{"compound": "LaCoGeN", "space_group": "P4/nmm", "method": "GGA-PBEsol", "heat of formation [eV atom⁻¹]": -0.92}
{"compound": "ordered Mg0.5Zn0.5MoN2", "space_group": "P-3m1", "method": "r²SCAN", "a [Å]": 2.902, "unit cell dimension c [Å]": 10.83, "density [g/cc]": 7.094, "mean NN distance [Å]": 2.137, "shortest Mo nearest-neighbour distance [Å]": 2.117, "longest Mo–X distance (X = first-shell neighbor) [Å]": 2.127}
{"compound": "YRuIr", "space_group": "Imma", "method": "r²SCAN", "a [Å]": 5.161, "cell length b [Å]": 5.410, "unit cell dimension c [Å]": 7.643, "density [g/cc]": 11.89, "mean NN distance [Å]": 2.771}
{"compound": "CdCu4Ti", "space_group": "F-43m", "method": "GGA-PBEsol", "remark": "without LO-TO splitting", "ω_max(Γ) [cm^-1]": 351}
{"compound": "AuCu3-type Sn3Y", "space_group": "Pm-3m", "method": "LDA", "remark": "without LO-TO splitting", "ω_max(Γ) [cm^-1]": 157}
{"compound": "monoclinic fergusonite lutetium orthoniobate", "method": "GGA-PBEsol", "harmonic average of the effective mass of holes over crystal directions [m_0]": 1.755}
{"compound": "TaZrK2C6", "space_group": "Fm-3m", "system": "with the lattice vectors of K2ZrTaO6", "method": "rSCAN", "theoretical energy band gap [eV]": 0.00}
{"compound": "Bi2Sr3Se6", "space_group": "R-3m", "system": "+1.2% strain applied along the [1-100] axis", "method": "rev-vdW-DF2", "theoretical energy band gap [eV]": 0.58}
{"compound": "In2W2C", "space_group": "P6_3/mmc", "method": "WC", "theoretical energy band gap [eV]": 0.00}
{"compound": "manganese monogermanide", "space_group": "Pm-3m", "method": "LDA", "remark": "doubtful: the cell is unstable against strain in DFT", "bulk modulus K [GPa]": 198, "expt.": "MnGe (cubic B20, P213): bulk modulus 106 GPa (powder, neutron diffraction under pressure)"}
{"compound": "BiPbRb", "space_group": "P6_3mc", "system": "(11-20) in-plane biaxial strain of +3%", "method": "HSE06", "theoretical energy band gap [eV]": 0.37}
{"compound": "Mn3CrZr4", "space_group": "P4/mmm", "method": "PET-OMat-S (machine-learned potential)", "heat of formation [eV atom⁻¹]": -0.01}
{"compound": "Zn4Cd2S3Se3", "space_group": "P3m1", "method": "HSE12s", "atomic volume [Å³/atom]": 23.3}
{"compound": "A15 PdV3", "method": "WC", "D(E) averaged from about 0.2 eV below to about 0.2 eV above EF [states/eV per atom]": 1.633}
{"compound": "RaSb2O6", "space_group": "P-31m", "system": "(0001) in-plane biaxial strain of +3%", "method": "GGA-PBEsol", "atomic volume [Å³/atom]": 16.9}
{"compound": "NbBiSn2O6", "space_group": "R3", "system": "+3% strain applied along the [11-20] axis", "method": "LDA", "remark": "doubtful", "electron effective mass m* [m_0]": 1.15}
{"compound": "HfCs2F4I2", "space_group": "I4/mmm", "method": "GGA-PBEsol", "bulk modulus K [GPa]": 11}
{"compound": "PbCdNa2", "space_group": "Cmcm", "method": "PET-MAD-S 1.6 (machine-learned potential)", "heat of formation [eV atom⁻¹]": -0.23}
{"compound": "VTiN2", "space_group": "C2/m", "method": "GGA-PBEsol", "atomic volume [Å³/atom]": 8.9}
{"compound": "TaMoSi3C5", "space_group": "P3m1", "method": "PBEsol+DMFT", "largest lasting magnetic moment of any d shell in the paramagnetic regime [Bohr magnetons]": 0.209, "largest instantaneous d-electron local moment [Bohr magnetons]": 1.756, "QP mass enhancement": 1.115}
{"compound": "BaCsAs", "space_group": "P-62m", "method": "HSE06", "theoretical energy band gap [eV]": 0.60}
{"compound": "FeRu2V3", "space_group": "P4/mmm", "system": "12 GPa", "method": "MACE-MPA-0 (machine-learned potential)", "atomic volume [Å³/atom]": 12.4}
{"compound": "BaCo2Ge", "space_group": "P63/mmc", "method": "GGA-PBEsol", "D(E) averaged from about 0.2 eV below to about 0.2 eV above EF [states/eV per atom]": 1.346, "spin polarization around the Fermi energy [%]": -38.98, "largest on-site spin moment [Bohr magnetons]": 1.172, "magnetocrystalline anisotropy energy (MAE, easy axis positive) [meV per atom]": -0.181, "Ku [MJ/m³]": -1.419, "M_orb for the most magnetic atomic species [Bohr magnetons]": 0.048}
{"compound": "Ge3Si6C5", "space_group": "R3m", "system": "1 GPa", "method": "r2SCAN+rVV10", "atomic volume [Å³/atom]": 12.9}
{"compound": "CFN", "space_group": "P4/nmm", "method": "LDA", "atomic volume [Å³/atom]": 14.9}
{"compound": "Ge3Si2C", "space_group": "P3m1", "method": "GGA-PBEsol", "atomic volume [Å³/atom]": 18.2}
{"compound": "C23H12F3NO6Te4", "space_group": "P-1", "method": "DSH", "theoretical energy band gap [eV]": 2.11}
{"compound": "AlCoPt", "space_group": "C2/m", "method": "LDA", "D(E) averaged from about 0.2 eV below to about 0.2 eV above EF [states/eV per atom]": 1.024, "spin polarization around the Fermi energy [%]": -60.22, "largest on-site spin moment [Bohr magnetons]": 1.236}
{"compound": "PbCoRh2", "space_group": "I4/mmm", "system": "sheared by +3% between the [001] and [100] axes", "method": "PBEsol+DMFT", "theoretical energy band gap [eV]": 0.00}
{"compound": "Al4B2N4AsP", "space_group": "Cm", "system": "on the lattice of Ga4B2N4AsP", "method": "GGA-PBEsol", "harmonic average of the effective mass of holes over crystal directions [m_0]": 0.408}
{"compound": "IrNi5", "space_group": "P-62m", "system": "-0.75% biaxial strain in the (0001) plane", "method": "LDA", "D(E) averaged from about 0.2 eV below to about 0.2 eV above EF [states/eV per atom]": 1.707, "spin polarization around the Fermi energy [%]": -37.00, "largest on-site spin moment [Bohr magnetons]": 0.647, "magnetocrystalline anisotropy energy (MAE, easy axis positive) [meV per atom]": 0.478, "Ku [MJ/m³]": 7.169, "M_orb for the most magnetic atomic species [Bohr magnetons]": -0.017}
{"compound": "CdMgSrSi2", "space_group": "P4_2/mmc", "method": "GGA-PBEsol", "atomic volume [Å³/atom]": 21.9}